DFT results

Calculations on Ge<sub>3</sub>S<sub>4</sub>Se<sub>4</sub>Si (space group P1) with r2SCAN+D3(BJ) yield a m<sub>e</sub>* of 0.91 m_e.
Calculations on CdO<sub>4</sub>Sc<sub>2</sub> (space group P-42m) with GGA-PBEsol yield a heat of formation of -2.6 eV/atom.
Calculations on Be<sub>2</sub>GeP<sub>4</sub>Sn (space group I-4) (-1.5% isotropic strain within the (001) plane) with GGA-PBEsol yield a calculated bandgap of 0.7 eV.
With GGA-PBEsol, we obtain for AlB<sub>7</sub>N<sub>8</sub> (space group P3m1) (+1% isotropic strain within the (0001) plane) a wavenumber of the lowest-lying optical phonon at the Brillouin zone centre (negative if imaginary) of 128.8 cm^-1, a direction-averaged lattice contribution to the thermal conductivity at room temperature of 230.4 W/(m·K), a 300 K lattice thermal conductivity (LTC) transverse to the c axis of 294.6 W/(m·K), a lattice thermal conductivity κ<sub>L</sub> along c at room temperature of 102.0 W/(m·K) and a direction-averaged lattice contribution to the thermal conductivity at room temperature with every element isotopically pure of 301.2 W/(m·K).
Experimentally, Ta2C (P-3m1) has a volume of 13.77 Å³/atom (293 K, diffraction). With GGA-PBEsol, we obtain for Ta2C (space group R-3m) a cell volume per atom of 14 A^3/atom.
Calculations on AgPtZn<sub>6</sub> (space group P-6m2) with HSE06 hybrid DFT yield a cell volume per atom of 15 A^3/atom.
With rVV10, we obtain for AlHO<sub>2</sub> (space group Cmc2<sub>1</sub>) a highest phonon frequency at q = 0 for the cell used in the calculation of 3195 cm^-1.
Calculations on TaMo3CN3 (space group P3m1) with HSE06 hybrid DFT yield a N(E) within ~0.2 eV of E<sub>F</sub> of 0.384 states/eV per atom.
With PET-OMat-S (machine-learned potential), we obtain for Mo<sub>4</sub>Pd (space group Fmmm) a wavenumber of the lowest-lying optical phonon at the Brillouin zone centre (negative if imaginary) of -69.34 cm^-1.
With MS0, we obtain for LuN<sub>3</sub>W (space group P2<sub>1</sub>/m) a cell volume per atom of 15 A^3/atom.
With DFT-LDA, we obtain for ZrHfAlC (space group P-3m1) a heat of formation of -0.7 eV/atom.
With GGA-PBEsol, we obtain for AlGa<sub>3</sub>Mg<sub>2</sub>O<sub>8</sub> (space group R-3m) a cell volume per atom of 10 A^3/atom.
Calculations on As<sub>2</sub>CsCu<sub>3</sub>K<sub>2</sub> (space group R-3m) with r2SCAN meta-GGA yield a wavenumber of the lowest-lying optical phonon at the Brillouin zone centre (negative if imaginary) of 49.72 cm^-1, a relative permittivity ε<sub>r</sub> (electronic contribution, averaged over directions) of 6.972 and an isotropically averaged refractive index n(λ → ∞) of 2.640.
Calculations on CdGa<sub>2</sub>O<sub>4</sub> (space group P-42m) (+1.2% isotropic strain within the (001) plane) with r2SCAN+D4 yield an elastic strain energy of 1.868 meV atom⁻¹ and a mean in-plane stress σ<sub>∥</sub> (positive = tensile) of 1.768 GPa.
Calculations on C<sub>2</sub>GeSc<sub>6</sub>Si (space group Fm-3m) (-0.8% isotropic strain within the (001) plane) with HSE06 hybrid DFT yield a cell volume per atom of 17 A^3/atom.
With SevenNet-0 (machine-learned potential), we obtain for B<sub>2</sub>CdO<sub>6</sub>Sr<sub>2</sub> (space group C2/m) a compression modulus of 84 GPa.
Calculations on MgGeP2O8 (space group C2/m) (-2% uniaxial strain along [001]) with r2SCAN+D3(BJ) yield a wavenumber of the lowest-lying optical phonon at the Brillouin zone centre (negative if imaginary) of 183.7 cm^-1, a relative permittivity ε<sub>r</sub> (electronic contribution, averaged over directions) of 2.941 and an isotropically averaged refractive index n(λ → ∞) of 1.715.
Calculations on HIrSSe (space group R3m) with GGA-PBEsol yield a compression modulus of 54 GPa.
Calculations on Hf2AlC (space group R3m) with HSE12 (remark: without LO-TO splitting) yield a maximum zone-center phonon frequency (no LO-TO splitting) of 625 cm^-1.
Calculations on Cu<sub>3</sub>LiSe<sub>4</sub>Ti (space group P-43m) with GGA-PBEsol (remark: without LO-TO splitting) yield a maximum zone-center phonon frequency (no LO-TO splitting) of 351 cm^-1.
Calculations on anti-ThCr2Si2-type BiLa<sub>2</sub>O<sub>2</sub> (+1.6% isotropic strain within the (001) plane) with r2SCAN meta-GGA yield a cell volume per atom of 24 A^3/atom.
Calculations on PbSn (space group R-3m) (under uniaxial strain of -1% in the [1-100] direction) with HSE06 hybrid DFT yield a calculated bandgap of 0.0 eV.
Calculations on S<sub>4</sub>Te<sub>2</sub>Ti<sub>3</sub> (space group P-3m1) with DFT-LDA yield a heat of formation of -1.2 eV/atom.
Calculations on Ba2CaNbS6 (space group C2/m) with HSE06 hybrid DFT yield a N(E) within ~0.2 eV of E<sub>F</sub> of 0.658 states/eV per atom.
With DFT-LDA, we obtain for BiInTe<sub>2</sub> (space group R3m) a hole eff. mass (directional harmonic avg.) of 0.194 m_e.
With PET-MAD-S 1.6 (machine-learned potential), we obtain for Al<sub>5</sub>N<sub>6</sub>Sc (space group P-4m2) (-0.8% isotropic strain within the (110) plane) a direction-averaged lattice contribution to the thermal conductivity at room temperature of 114.7 W/(m·K), a 300 K lattice thermal conductivity (LTC) transverse to the c axis of 142.0 W/(m·K), a lattice thermal conductivity κ<sub>L</sub> along c at room temperature of 60.14 W/(m·K) and a direction-averaged lattice contribution to the thermal conductivity at room temperature with every element isotopically pure of 114.8 W/(m·K).
With mTASK, we obtain for LaO<sub>6</sub>SbZr (space group P312) a m<sub>e</sub>* of 0.82 m_e.
Calculations on AlLaNi (space group P4/nmm) with GGA-PBEsol yield a cell volume per atom of 19 A^3/atom.
With r2SCAN meta-GGA, we obtain for Ge<sub>2</sub>Sc (space group Cmcm) (+2% (001) biaxial strain, out-of-plane dimension fixed) an average nearest-neighbor distance of 2.704 angstrom, a smallest first-neighbour distance of scandium of 2.835 angstrom and a longest Sc bond length in the first coordination shell of 3.131 angstrom.
Calculations on Cd<sub>3</sub>Hg<sub>2</sub>S<sub>4</sub>Se (space group R3m) with GGA-PBEsol (remark: without LO-TO splitting) yield a maximum zone-center phonon frequency (no LO-TO splitting) of 287 cm^-1.
Calculations on cubic CsK<sub>2</sub>Sb (-1% isotropic strain within the (001) plane) with PBEsol on HSE06 bands+SOC yield a μ<sub>n</sub> (directional avg., T = 300 K) of 233.8 cm²/(V s), a 300 K electron mobility averaged within the strain plane of 228.9 cm²/(V s) and a μ<sub>e</sub>,⊥(300 K) along the strain-plane normal of 243.6 cm²/(V s).
Calculations on Bi<sub>3</sub>Rb<sub>3</sub>SSe<sub>3</sub>Te<sub>2</sub> (space group Cm) (at the lattice parameters of K<sub>3</sub>Bi<sub>3</sub>Te<sub>2</sub>SSe<sub>3</sub>) with PET-OMat-S (machine-learned potential) yield a wavenumber of the lowest-lying optical phonon at the Brillouin zone centre (negative if imaginary) of 43.16 cm^-1.